First-principles data

r²SCAN gives Ga2CuTi3 (P4/mmm) a V/N of 15.1 Å³/atom.

r²SCAN gives TlLa3O6 (Cmc21) a V/N of 16.7 Å³/atom.

r²SCAN+rVV10 predicts that U2La5S12 (C2/m) has a V/N of 27.5 Å³/atom.

r²SCAN gives Rb2Pt3NpO12 (R-3m) a V/N of 15.1 Å³/atom.

r²SCAN gives CrBa2O5 (I4mm) a V/N of 16.6 Å³/atom.

r²SCAN+rVV10 gives HfSe2Cl12 (Fdd2) a V/N of 26.2 Å³/atom. Measurements on it find a volume of 27.13 Å³/atom (diffraction).

r²SCAN gives Zn2EuPN4 (I-42m) a V/N of 11.6 Å³/atom.

r²SCAN+rVV10 gives EuSr2AsCl3 (P4/mmm) a V/N of 31.1 Å³/atom.

r²SCAN predicts that PbUO8Se2 (Pmc2_1) has a V/N of 16.9 Å³/atom. As measured, it has a volume of 16.25 Å³/atom (293 K, diffraction).

r²SCAN+U gives Co2K2F7 (Ama2) a V/N of 14.1 Å³/atom.

r²SCAN gives Hf4MnS8 (R-3m) a V/N of 21.0 Å³/atom.

r²SCAN+rVV10 predicts that Y2N (P-3m1) has a V/N of 20.9 Å³/atom.

r²SCAN gives TaMo3 (Imma) a V/N of 16.1 Å³/atom.

r²SCAN predicts that Th2Ni17-type Be17Ti2 has a V/N of 8.8 Å³/atom.

r²SCAN gives Al5Y3 (Cmcm) a V/N of 22.1 Å³/atom.

r²SCAN predicts that SnAu6Sb2 (Fdd2) has a V/N of 21.9 Å³/atom.

r²SCAN predicts that AuCuCaGe2 (I-4m2) has a V/N of 18.9 Å³/atom.

r²SCAN predicts that WCa2BaN4 (Pmn2_1) has a V/N of 18.4 Å³/atom.

r²SCAN predicts that Ba8InSn2 (Immm) has a V/N of 44.4 Å³/atom.

r²SCAN gives U4FeGa12 (Im-3m) a V/N of 18.6 Å³/atom.

r²SCAN predicts that Mg3Li2GeSi (R3m) has a V/N of 18.4 Å³/atom.

r²SCAN+rVV10 gives Bi2YK3Se6 (C2/m) a V/N of 29.5 Å³/atom.

r²SCAN predicts that B27 HfB has a V/N of 12.9 Å³/atom.

r²SCAN predicts that Sn3InIr (Pmma) has a V/N of 24.4 Å³/atom.